First-principles data

Q: What does DFT-LDA give for tetragonal lead(II) titanate (-1.5% biaxial strain in the (001) plane)?
A: The mean atomic volume is 12.3 Å³ per atom.
Measurements on unstrained PbTiO3 (P4mm) find a volume of 12.62 Å³/atom (298 K, diffraction).

Q: What does GGA-PBEsol give for C15 CaIr2?
A: The mean atomic volume is 17.5 Å³ per atom.

Q: What does SevenNet-l3i5 (machine-learned potential) give for Cr2PI (Pmn2_1) (remark: doubtful)?
A: The mean atomic volume is 18.8 Å³ per atom.

Task: estimate the r2SCAN meta-GGA result for YInAlN3 (P3m1).
Answer: mean atomic volume 11.8 Å³ per atom